Simulation summary

We ran HSEsol on NaCuGa2Te4 (I-4) and found that its calculated direct band gap is 1.48 eV and its volumetric mass density is 5.13 g/cc.
When TlCl (P63/mmc) is calculated with DFT-HSE06, the calculated direct band gap is 3.12 eV. As measured, TlCl (CsCl structure, Pm-3m) has a smallest direct gap of 3.41 eV (4.2 K, X6+ to X6-).
When TaLi₃O₄ (Pmn2₁) is calculated with DFT-HSE06, the calculated direct band gap is 7.24 eV. Experimentally, TaLi3O4 (alloy, Fm-3m) has a smallest direct gap of 4.95 eV (diffuse reflectance).
We ran DFT-HSE06 on Zn₂NaKP₂ (P3̄m1) and found that its calculated direct band gap is 1.79 eV.
When GaNaH₄ (P3₁21) is calculated with DFT-HSE06, the calculated direct band gap is 6.24 eV.
When CuLaSe₂ (P2₁/c) is calculated with DFT-HSE06, the calculated direct band gap is 1.69 eV.
When Ir₂Se₂BrCl (P3m1) is calculated with DFT-HSE06, the calculated direct band gap is 2.44 eV.
We ran DFT-PBE on VMnLiF₆ (P3̄1c) and found that its calculated direct band gap is 0.33 eV.
When LiMgN (Pnma) is calculated with DFT-HSE06, the calculated direct band gap is 3.49 eV, the volumetric mass density is 2.44 g/cc and the energy above the lowest-energy combination of other phases is -67 meV/atom. Experimentally, LiMgN (alloy, Fm-3m) has a band gap of 3.2 eV (photoacoustic spectroscopy). Experimentally, LiMgN (antifluorite type) has a density of 2.41 g/cm³.
When MoW₃S₄I₄ (R3m) is calculated with DFT-HSE06, the calculated direct band gap is 1.95 eV.
When SnI2F2 (I4/mmm) is calculated with DFT-HSE06, the calculated direct band gap is 1.35 eV.
When α-CdSO₄ (Pmn2₁) is calculated with DFT-HSE06, the calculated direct band gap is 5.56 eV.
When Mn₂CoLi₃O₆ (C2) is calculated with r2SCAN+U, the calculated direct band gap is 1.45 eV.
When W₂AlRbO₈ (P3̄m1) is calculated with DFT-HSE06, the calculated direct band gap is 6.31 eV.
When In₄KCl₅ (Immm) is calculated with DFT-HSE06, the calculated direct band gap is 2.26 eV.
We ran r2SCAN+U on MnCoAc₂O₆ (C2/m) and found that its calculated direct band gap is 2.10 eV.
When LaSeI (Pnma) is calculated with DFT-PBE, the calculated direct band gap is 1.91 eV.
When TaYBa₂O₆ (Fm3̄m) is calculated with DFT-r2SCAN, the calculated direct band gap is 4.00 eV. Experiment gives it a band gap of 4.6 eV (powder, diffuse reflectance).
We ran DFT-HSE06 on AlNaP₈ (C2) and found that its calculated direct band gap is 0.84 eV.
When OsLi₃O₄ (P2/c) is calculated with DFT-r2SCAN, the calculated direct band gap is 1.47 eV.
We ran DFT-r2SCAN on LiRuO2F2 (I41md) and found that its calculated direct band gap is 0.44 eV.
We ran r2SCAN0 on ZrMgF₆ (P312) and found that its calculated direct band gap is 10.65 eV, its volumetric mass density is 3.65 g/cc and its energy above the lowest-energy combination of other phases is 23 meV/atom.
When GaCd₂LiS₄ (I4̄) is calculated with HSEsol, the calculated direct band gap is 2.98 eV, the volumetric mass density is 4.09 g/cc and the energy above the lowest-energy combination of other phases is 5 meV/atom.
When ZnSO₄ (C222₁) is calculated with DFT-HSE06, the calculated direct band gap is 6.70 eV, the volumetric mass density is 2.93 g/cc and the energy above the lowest-energy combination of other phases is -62 meV/atom. Experiment gives ZnSO4 (Pnma) a density of 3.8 g/cm³.
We ran DFT-r2SCAN on CuBi₂O₄ (C2/c) and found that its calculated direct band gap is 1.37 eV.
When Au₂AgKSe₂ (P3₁21) is calculated with DFT-HSE06, the calculated direct band gap is 2.47 eV and the volumetric mass density is 6.17 g/cc.
We ran r2SCAN+U on Fe₃O₄ (I4₁/amd) and found that its calculated direct band gap is 1.47 eV.
When ZnLiCsS₂ (P4₂22) is calculated with r2SCAN+rVV10, the calculated direct band gap is 3.46 eV.
We ran DFT-HSE06 on Be3As2 (P42/nmc) and found that its calculated direct band gap is 1.18 eV.
When BiPtK₂As (Amm2) is calculated with DFT-r2SCAN, the calculated direct band gap is 0.15 eV.
When GaNaH₃ (C2/m) is calculated with DFT-HSE06, the calculated direct band gap is 3.96 eV and the volumetric mass density is 2.33 g/cc.
We ran DFT-HSE06 on CeNaCs₂F₆ (Fm3̄m) and found that its calculated direct band gap is 4.46 eV.